Calculated properties

When LT-zirconium(IV) molybdate is calculated with MN15-L, the theoretical lowest direct bandgap is 3.990 eV.
When AgTaZn₂ (P4mm) is calculated with DFT-PBEsol, the θD from the mean sound velocity is 310.2 K.
We ran vdW-DF-cx on Ag₂CaLa (Fm3̄m) (fixed CaMg₂La cell) and found that its theoretical band gap Eg is 0.00 eV.
We ran DFT-PBEsol on MgO₈P₂Si (C2/m) and found that its static k value is 9.2.
We ran rev-vdW-DF2 on Cu₂GaInSeTe₃ (P1) (at 6 gigapascals) and found that its cell volume per atom is 25.8 A^3/atom.
We ran DFT (r2SCAN) on B₂O₆PtSr (R3̄) (under biaxial strain of +3% in the (112̄0) plane) and found that its softest optical mode frequency at q = 0 (negative if unstable) is 103.8 1/cm, its average high-frequency dielectric constant is 4.125 and its n∞ (orientational average) is 2.031.
We ran rev-vdW-DF2 on Br₄Cl₂HfIn₂ (C2/m) and found that its formation energy is -1.47 eV per atom.
When SC16 gallium monoarsenide is calculated with DFT (LDA) (remark: doubtful: it includes the strain energy of another functional's geometry), the formation energy is -0.21 eV per atom. Experimentally, GaAs (zincblende, F-43m) has a formation enthalpy of -74 kJ/mol, or -0.383 eV/atom.
When InO₈P₂Y (I4̄m2) is calculated with DFT (LDA), the transverse sound velocity vt of the polycrystalline aggregate is 3.680 km/s and the θD from the mean sound velocity is 549.6 K.
When Br₂Se₂Zr (C2/m) (under biaxial strain of -2.4% in the (001) plane) is calculated with DD-RSH-CAM+SOC, the theoretical lowest direct bandgap is 2.526 eV.
When Cd2ZnSeTe2 (I-4m2) (+3.6% shear strain between [001] and [100]) is calculated with rev-vdW-DF2, the E(ε) − E(0) is 2.729 meV/atom and the shearing stress is 0.758 GPa.
We ran DFT (r2SCAN) on B19′ NiTi (remark: without LO-TO splitting) and found that its highest optical phonon frequency at Γ is 257 1/cm.
When AlB2-type calcium disilicide is calculated with DFT (r2SCAN), the cell volume per atom is 20.3 A^3/atom. In experiments on CaSi2 (P-3m1), the volume is 22.25 Å³/atom (diffraction).
When AuTiZn (P4mm) is calculated with DFT-PBEsol, the near-Fermi-level density of states (DOS, window half-width ≈ 0.2 eV) is 0.896 states/eV per atom, the spin polarisation of the electronic states near the Fermi level is -5.10 %, the max. atomic spin moment ms is 0.187 μB, the intraband plasma frequency ωp (isotropic average) is 5.112 eV, the ab-plane unscreened plasma frequency is 5.506 eV and the unscreened plasma frequency along c is 4.216 eV.
We ran DFT-PBEsol on AgSbSr (P6̄m2) and found that its θD from the mean sound velocity is 222.9 K. Experimentally, AgSbSr (P63/mmc) has a Debye temperature of 243 K (polycrystal, from elastic constants, from room-temperature ultrasonic sound velocities).
When CGe₃Si₂Sn₂ (Amm2) (-4.5% uniaxial deformation along [001], cell otherwise fixed) is calculated with DFT (r2SCAN), the E(ε) − E(0) is 17.43 meV/atom and the axial stress under uniaxial loading (tensile positive) is -5.803 GPa.
When NiAs-type scandium monotelluride (uniaxial [112̄0] strain of +1.5%) is calculated with DFT-PBEsol, the near-Fermi-level density of states (DOS, window half-width ≈ 0.2 eV) is 0.800 states/eV per atom, the E(ε) − E(0) is 1.177 meV/atom and the axial stress under uniaxial loading (tensile positive) is 1.020 GPa.
We ran DFT-PBEsol on Ba₃HfO₉Ti₂ (P3̄m1) and found that its polycrystalline shear modulus in the Voigt-Reuss-Hill approximation is 111.1 GPa, its polycrystalline Young's modulus (Hill) is 275.2 GPa, its elastic constant C11 is 324.5 GPa, its elastic constant C12 is 102.1 GPa, its elastic constant C13 is 100.6 GPa and its elastic constant C33 is 322.5 GPa.
We ran DFT (r2SCAN) on AgBC4N4 (P-43m) (-3% uniaxial strain along [001]) (remark: without LO-TO splitting) and found that its highest optical phonon frequency at Γ is 2321 1/cm.
We ran DFT (LDA) on AlC₂MgV₄ (P6̄m2) and found that its near-Fermi-level density of states (DOS, window half-width ≈ 0.2 eV) is 0.569 states/eV per atom.
When AlNiPdTi (F4̄3m) is calculated with DFT (r2SCAN), the formation energy is -0.67 eV per atom.
When YAl3O6 (R3) (+2.25% uniaxial strain along [0001], other dimensions held) is calculated with WC, the theoretical lowest direct bandgap is 5.089 eV.
We ran DFT-PBEsol on Al₂Ca₆O (C2/m) (remark: without LO-TO splitting) and found that its highest optical phonon frequency at Γ is 358 1/cm.
We ran HSE06+D3(BJ) on In₄SSe₃ (R3m) (uniaxial [112̄0] strain of +0.5%) and found that its theoretical band gap Eg is 1.21 eV.
We ran G0W0+BSE on SrZnSi2N4 (I-4) and found that its index of refraction n at a wavelength of 589 nm accounting for electron-hole attraction is 2.318.
When Ba2TcH7 (Cm) (+6.75% shear strain between [001] and [010]) is calculated with PET-OMat-S+D3(BJ) (machine-learned potential), the E(ε) − E(0) is 1.485 meV/atom and the shearing stress is 0.419 GPa.
When MnNb (Pm3̄m) is calculated with DFT (LDA), the near-Fermi-level density of states (DOS, window half-width ≈ 0.2 eV) is 0.344 states/eV per atom, the ⟨vF⟩ is 6.450 10⁵ m/s, the polycrystalline shear modulus in the Voigt-Reuss-Hill approximation is 96.57 GPa, the polycrystalline Young's modulus (Hill) is 257.3 GPa, the elastic constant C11 is 478.4 GPa and the elastic constant C12 is 143.8 GPa.
We ran r2SCAN+rVV10 on MoRh (P4/mmm) and found that its theoretical band gap Eg is 0.00 eV. In experiments on MoRh (phase not stated), the band gap is 0 eV (a metal, no gap).
We ran hybrid DFT (HSE06) on Al₄C₂SSe (I4̄) and found that its theoretical band gap Eg is 2.30 eV.
When AsF₄Rb (C2) is calculated with DFT-PBEsol, the a-axis length is 8.003 Å, the cell length b is 4.722 Å, the unit-cell parameter c is 6.479 Å, the volumetric mass density is 3.455 g/cm^3, the avg. NN distance rNN is 2.013 Å and the average F nearest-neighbor distance is 1.858 Å.
When Ir₃RhTa₂Ti₂ (Fmmm) (fixed Ta₂Mn₂Ir₃Rh cell) is calculated with DFT-PBEsol (remark: doubtful: it relaxed to a cell whose proportions differ from the given one's by over 8%), the softest optical mode frequency at q = 0 (negative if unstable) is 77.31 1/cm.
When AlAsIn₂P₂ (P3m1) is calculated with TM, the hole effective mass mh* harmonically averaged over directions is 0.210 mₑ.